Simulation summary

According to PBEsol, Ir3Co in I4/mmm (-2% [001] uniaxial strain) (remark: doubtful) has a MAE (positive for easy axis) of -0.426 meV per atom and a MAE density (easy axis if positive) of -5.214 MJ/m³.
Measurements on FePt3 (chemically disordered, Fm-3m) find a magnetic anisotropy constant of 0.006 MJ/m³ (film, uniaxial Ku, disordered by ion irradiation). According to PBEsol, FePt3 in P4/mmm (remark: not the ground state; doubtful) has a MAE (positive for easy axis) of 0.828 meV per atom and a MAE density (easy axis if positive) of 9.348 MJ/m³.
At the LDA level, CoAg2Cu2 in I4/mmm (+2% (001) biaxial strain, out-of-plane dimension fixed) (remark: doubtful) shows a MAE (positive for easy axis) of 0.046 meV per atom and a MAE density (easy axis if positive) of 0.552 MJ/m³.
According to PBEsol, Ni3Pt in P63/mmc (on the lattice of Ni3Fe) (remark: doubtful) has a MAE (positive for easy axis) of 0.022 meV per atom and a MAE density (easy axis if positive) of 0.335 MJ/m³.
According to PBEsol, MnRu4CuGa2 in P4/mmm (remark: doubtful) has a MAE (positive for easy axis) of 0.035 meV per atom and a MAE density (easy axis if positive) of 0.427 MJ/m³.
According to PBEsol, CuFeBi in P4/nmm (remark: doubtful) has a MAE (positive for easy axis) of -0.226 meV per atom and a MAE density (easy axis if positive) of -2.161 MJ/m³.
According to WC, Fe3GaSn2 in P6/mmm (remark: not the ground state; doubtful: the k-mesh, or the interpolation on it, may be too coarse) has a MAE (positive for easy axis) of 0.122 meV per atom and a MAE density (easy axis if positive) of 1.197 MJ/m³.
At the PBEsol level, MnFe4Co2Pt in I4/mmm (remark: doubtful) shows a MAE (positive for easy axis) of 0.144 meV per atom and a MAE density (easy axis if positive) of 1.949 MJ/m³.
At the LDA level, CaCoSb2 in P4/nmm (remark: doubtful: the k-mesh, or the interpolation on it, may be too coarse) shows a MAE (positive for easy axis) of 0.004 meV per atom and a MAE density (easy axis if positive) of 0.033 MJ/m³.
According to LDA, MnTeS2 in R-3m (remark: doubtful) has a MAE (positive for easy axis) of -0.172 meV per atom.
At the LDA level, Fe2WCSn in P4/mmm (remark: doubtful) shows a MAE (positive for easy axis) of 0.031 meV per atom, a MAE density (easy axis if positive) of 0.409 MJ/m³ and a μ_orb of the most magnetic element of 0.069 μ_B.
At the PBEsol level, VCd3 in Pm-3m (remark: not the ground state) shows a MAE (positive for easy axis) of 0.000 meV per atom and a MAE density (easy axis if positive) of 0.000 MJ/m³.
According to PBEsol, W2FeB2 in P4/mbm (+0.5% [001] uniaxial strain) (remark: doubtful) has a MAE (positive for easy axis) of 0.102 meV per atom and a MAE density (easy axis if positive) of 1.583 MJ/m³.
At the PBEsol level, Fe3TlCd2 in P4/mmm (remark: doubtful) shows a MAE (positive for easy axis) of -0.399 meV per atom and a MAE density (easy axis if positive) of -4.008 MJ/m³.
According to PBEsol, Co3Rh5 in P4/mmm (remark: doubtful) has a MAE (positive for easy axis) of -0.055 meV per atom and a MAE density (easy axis if positive) of -0.714 MJ/m³.
At the PBEsol level, MnAuAg in I4mm (remark: doubtful) shows a MAE (positive for easy axis) of -0.095 meV per atom.
At the SOGGA11 level, vanadium(IV) telluride in P63mc (remark: doubtful) shows a MAE (positive for easy axis) of -0.026 meV per atom, a MAE density (easy axis if positive) of -0.168 MJ/m³ and a μ_orb of the most magnetic element of -0.004 μ_B.
Measurements on Co0.25Pd0.75 (alloy, Fm-3m) find a magnetic anisotropy constant of 0.07 MJ/m³ (perpendicular film anisotropy Ku = MsHk/2, 50 nm sputtered film on MgO seed, nominal composition, approximate). At the LDA level, CoPd3 in R-3m (at 5 GPa) (remark: doubtful) shows a MAE (positive for easy axis) of 0.175 meV per atom and a MAE density (easy axis if positive) of 2.149 MJ/m³.
At the GAM level, PdCoPt4 in Pmmm (remark: doubtful) shows a MAE (positive for easy axis) of 0.254 meV per atom, a MAE density (easy axis if positive) of 2.672 MJ/m³ and a μ_orb of the most magnetic element of 0.068 μ_B.
At the rVV10 level, HfVS2Se2 in P-3m1 (remark: doubtful) shows a MAE (positive for easy axis) of -0.071 meV per atom.
According to LDA, MnFe5Al4 in P4/mmm (remark: doubtful) has a MAE (positive for easy axis) of 0.004 meV per atom, a MAE density (easy axis if positive) of 0.059 MJ/m³ and a μ_orb of the most magnetic element of 0.016 μ_B.
According to LDA, MnPd2Ni in P4/mmm (remark: not the ground state; doubtful) has a MAE (positive for easy axis) of -0.007 meV per atom and a MAE density (easy axis if positive) of -0.084 MJ/m³.
At the PBEsol level, Ba2CrNbO6 in Fm-3m (remark: not the ground state) shows a MAE (positive for easy axis) of 0.000 meV per atom, a MAE density (easy axis if positive) of 0.000 MJ/m³, a μ_orb of the most magnetic element of -0.036 μ_B, a VRH Poisson's ratio of 0.245, an aggregate compressional wave velocity V_P of 6.867 km s⁻¹ and an aggregate shear-wave velocity V_S of 3.992 km s⁻¹.
According to PBEsol, Zr2IrCo in P4/mmm (remark: doubtful) has a MAE (positive for easy axis) of 0.108 meV per atom and a MAE density (easy axis if positive) of 1.035 MJ/m³.
According to LDA, Co2PtCu in Pmmm has a MAE (positive for easy axis) of 0.246 meV per atom, a MAE density (easy axis if positive) of 3.399 MJ/m³, a μ_orb of the most magnetic element of 0.080 μ_B, a VRH Poisson's ratio of 0.307, an aggregate compressional wave velocity V_P of 5.421 km s⁻¹ and an aggregate shear-wave velocity V_S of 2.861 km s⁻¹.
According to LDA, TiMn2Fe5 in I4/mmm (remark: doubtful) has a MAE (positive for easy axis) of 0.025 meV per atom, a MAE density (easy axis if positive) of 0.392 MJ/m³ and a μ_orb of the most magnetic element of 0.030 μ_B.
At the LDA level, CrCo2PtN in P4/mmm (remark: doubtful) shows a MAE (positive for easy axis) of 0.315 meV per atom, a MAE density (easy axis if positive) of 4.896 MJ/m³ and a μ_orb of the most magnetic element of 0.005 μ_B.
As measured, unstrained CoPt (P4/mmm) has a magnetic anisotropy constant of 4.9 MJ/m³. According to PBEsol, L10 CoPt in P4/mmm (biaxially strained by +3% in the (001) plane) (remark: doubtful) has a MAE (positive for easy axis) of 0.186 meV per atom and a MAE density (easy axis if positive) of 2.248 MJ/m³.
At the PBEsol level, Ir3Co4Rh in P4mm (remark: doubtful: differences from other cells or methods may come from unequal k-meshes, smearings or other settings) shows a MAE (positive for easy axis) of -0.264 meV per atom and a MAE density (easy axis if positive) of -3.471 MJ/m³.
According to LDA, TiTaFeCo in F-43m (-3% (001) biaxial strain, out-of-plane dimension fixed) (remark: doubtful) has a MAE (positive for easy axis) of -0.008 meV per atom, a MAE density (easy axis if positive) of -0.106 MJ/m³, a μ_orb of the most magnetic element of 0.017 μ_B, an E_strain of 35.66 meV per atom and an average in-plane stress (σ_xx + σ_yy)/2 (tensile > 0) of -15.72 GPa.
At the LDA level, Co2NiPd in P4/nmm (remark: doubtful) shows a MAE (positive for easy axis) of -0.025 meV per atom and a MAE density (easy axis if positive) of -0.355 MJ/m³.
According to PBEsol, Pt3PdCo4 in P4mm (remark: doubtful) has a MAE (positive for easy axis) of 0.315 meV per atom and a MAE density (easy axis if positive) of 3.939 MJ/m³.